DFT results

At the HSE06 level, the (100) surface of YRh<sub>3</sub>P (I4mm) (5.9 Å slab) shows a calculated band gap E<sub>g</sub> of 0.0 eV. At the PBEsol level, orthorhombic gadolinium(III) fluoride shows a highest spin moment of any atom of 6.899 μ_B. According to r2SCAN, a neutral H interstitial in Ga3BNAs3 (P1) (32-atom cell, from the pure elements) has a formation energy E<sub>f</sub> of -0.1 eV. At the MACE-MPA-0 (machine-learned potential) level, Pd<sub>2</sub>AuAg<sub>2</sub>In<sub>2</sub> (C2/m) (remark: without LO-TO splitting) shows an ω<sub>max</sub>(Γ) of 148 1/cm. At the PBEsol level, a neutral missing Zr atom (8-fold site) in Zr<sub>5</sub>Sb<sub>3</sub> (P6<sub>3</sub>/mcm) (periodic cell with 32 atoms) shows a near-Fermi-level density of states (DOS, window half-width ≈ 0.4 eV) of 0.837 states/eV per atom. At the r2SCAN+SOC level, a neutral Sb self-interstitial in Ga<sub>4</sub>BAs<sub>3</sub>Sb<sub>2</sub> (Cm) (periodic cell with 30 atoms) shows a calculated electronic gap between occupied and empty levels of 0.000 eV. According to r2SCAN+D3(BJ), a neutral S antisite on the Sn site in CaAg<sub>2</sub>SnS<sub>4</sub> (I-42m) (32-atom supercell, referenced to the pure elements) has a formation energy E<sub>f</sub> of 3.6 eV. According to r2SCAN, K<sub>4</sub>LiCuAsSb (Cm) has an elastic Debye temperature θ<sub>D</sub> of 193.8 K. According to PBEsol+D3(BJ), Mg<sub>3</sub>Zn<sub>2</sub>SSe<sub>4</sub> (C2) has a hole effective mass (harmonic mean over directions) of 0.412 mₑ. At the HSE06 level, BaSnS<sub>3</sub> (C2/m) shows a density of 4.030 g/cc, a mean nearest-neighbor separation of 2.544 Å, a unit cell dimension a of 12.80 Å, a b of 9.596 Å, a unit cell dimension c of 4.728 Å and a lattice parameter β (conventional cell) of 91.34 °. As measured, BaSnS3 (monoclinic) has a density of 4.14 g/cm³ (experimental). According to r2SCAN+D3(BJ), a nanosheet of HfZrVS<sub>6</sub> (P312) (2-layer-thick film) has a near-Fermi-level density of states (DOS, window half-width ≈ 0.2 eV) of 0.358 states/eV per atom, an electron spin polarization in an energy window around E<sub>F</sub> of 99.31 % and a highest spin moment of any atom of 1.195 μ_B. At the PBEsol level, Zr5TaZn4 (P4/mmm) shows a lowest optical phonon frequency at Γ (imaginary shown as negative) of 55.41 1/cm. At the HISS level, a substitutional Ag impurity at the Sn site (site 1 of 2) in SnS<sub>2</sub> (stannic sulfide) (R-3m) (site fraction 1/12) (remark: doubtful) shows a total spin magnetic moment of the cell of 0.500 μ_B and a highest spin moment of any atom of 0.102 μ_B. At the r2SCAN+SOC level, a substitutional Sb impurity at the Sn site (next to 4 Ag, 2 Cu and 8 Ni) in Ni<sub>8</sub>AgCu<sub>3</sub>Sn<sub>4</sub> (P4/mmm) (site fraction 1/8) shows a near-Fermi-level density of states (DOS, window half-width ≈ 0.4 eV) of 0.533 states/eV per atom. According to HSE06, OII-hafnium(IV) oxide has a heat of formation of -3.5 eV atom⁻¹. When HfO2 (P21/c) is measured, the formation enthalpy is -1145 kJ/mol (298 K, Barin thermochemical tables). At the r2SCAN level, Ti<sub>5</sub>Cu<sub>2</sub>Ni (I4/mmm) shows an incompressibility of 138 GPa. According to r2SCAN+rVV10, a substitutional Ni impurity at the Cu site in Y<sub>2</sub>CuAl<sub>3</sub> (P3m1) (site fraction 1/4) has a near-Fermi-level density of states (DOS, window half-width ≈ 0.4 eV) of 0.519 states/eV per atom. At the HSE06 level, Ni substituting for Ir (site 1 of 3) in Ta3Ir5 (Cmmm) (1 in 20) shows a substitution energy of 0.9 eV. According to HSE06, a (110) film of EuIn4 (about 9 Å thick, with Sn for the outermost In) has a magnetic moment of 1.4 μB/atom. According to r2SCAN, a substitutional Mg impurity at the Sc site (next to 6 Cl) in Sc<sub>7</sub>BCl<sub>12</sub> (R-3) (site fraction 1/14) has a substitution energy of 0.1 eV. According to PBEsol, the (110) surface of MnRhCoSi (F-43m) (8.1 Å slab) has a near-Fermi-level density of states (DOS, window half-width ≈ 0.2 eV) of 0.662 states/eV per atom, an electron spin polarization in an energy window around E<sub>F</sub> of 14.63 % and a highest spin moment of any atom of 3.698 μ_B. At the r2SCAN level, a neutral S antisite on the Se site in YAgSSe (Cmm2) (periodic cell with 32 atoms) shows a mean radial shift ⟨Δr⟩ of the defect's first neighbours (negative if inward) of -0.069 Å and a maximum host-atom displacement of 0.102 Å. At the r2SCAN level, Ba<sub>2</sub>SrGa (P4/mmm) shows a unit cell dimension a of 4.200 Å and a unit cell dimension c of 10.65 Å. At the r2SCAN level, a neutral missing Nb atom (14-fold site) in Nb<sub>3</sub>In (P4/mmm) (periodic cell with 32 atoms) shows a near-Fermi-level density of states (DOS, window half-width ≈ 0.4 eV) of 0.678 states/eV per atom. According to r2SCAN, the (110) surface of NbN (niobium(III) nitride) (I4<sub>1</sub>md) (5.1 Å slab) has a mean nearest-neighbor separation of 2.115 Å, a film thickness (nucleus to nucleus) of 4.017 Å and a shortest interatomic distance of 2.091 Å. At the HISS level, the (100) surface of Li<sub>5</sub>CuO<sub>4</sub> (P-1) (13.2 Å slab) shows a calculated band gap E<sub>g</sub> of 3.4 eV. According to PBEsol, Li<sub>2</sub>SrCaMg<sub>2</sub>Si<sub>2</sub>N<sub>6</sub> (C2) has a density of 3.285 g/cc, a mean nearest-neighbor separation of 1.943 Å, a unit cell dimension a of 5.626 Å, a b of 9.890 Å, a unit cell dimension c of 6.053 Å and a lattice parameter β (conventional cell) of 97.37 °. At the PET-MAD-S 1.6 (machine-learned potential) level, Mg<sub>3</sub>Sc<sub>4</sub>Al (P4/mmm) shows a heat of formation of -0.2 eV atom⁻¹. According to PBEsol+DMFT, the (001) surface of VNbO<sub>4</sub> (I4<sub>1</sub>/a) (5.1 Å slab) has a calculated band gap E<sub>g</sub> of 1.5 eV. According to LDA, a substitutional Y impurity at the Ba site in NaBaCoH<sub>6</sub> (F-43m) (site fraction 1/4) (remark: doubtful: differences from other cells or methods may come from unequal k-meshes, smearings or other settings) has a calculated largest E<sub>g</sub> near the Fermi energy of 1.731 eV. At the r2SCAN level, the (001) surface of TiTa5W6 (Immm) (6.8 Å film) shows a surface energy of 3.1 J/m2. According to PBEsol, a substitutional Si impurity at the P site (site 1 of 2) in In<sub>4</sub>P<sub>2</sub>AsSb (I-4) (site fraction 1/10) has a calculated electronic gap between occupied and empty levels of 0.000 eV.